Calculated properties

compound	symmetry	system	theory	calculated band gap [eV]	experiment
HfIrGe	P63mc, hexagonal	(10-10) facet, 11.0 Å film	HSE06	0.00	bulk HfIrGe (Pnma): band gap = 0 eV (a metal, no gap)
MgRu2Al3	-	(110) film, about 9 Å thick (on the ordered crystal's own axes)	r2SCAN	0.00	-